| formula | symmetry | case | theory | calculated smallest direct gap [eV] | experiment |
|---|---|---|---|---|---|
| orthorhombic Mg2AsN3 | No. 36 | - | BLYP | 3.013 | - |
| zinc blende indium(III) antimonide | - | - | PBE0 | 0.913 | band gap 0.17 eV (zincblende, 300 K) |
| tetragonal ordered GaP0.25As0.75 | No. 115 | - | DFT-LDA | 0.803 | GaP0.25As0.75 (alloy, F-43m): band gap 1.72 eV (film, photoluminescence) |
| rhombohedral HgInPTe | No. 160 | on the lattice of HgInPSe | HSE06 hybrid DFT | 0.551 | - |
| Mg3ZnO4 | Pm-3m | - | SCAN+rVV10 | 4.316 | - |
| monoclinic C2Cl4S2 | No. 14 | - | DFT-LDA | 2.669 | - |
| rhombohedral ordered Ga0.75Al0.25P0.5As0.5 | No. 160 | +1% biaxial strain in the (11-20) plane | r2SCAN meta-GGA | 1.452 | - |
| trigonal ordered LiBa0.5Ca0.5Sb | No. 164 | - | MS1 | 1.104 | - |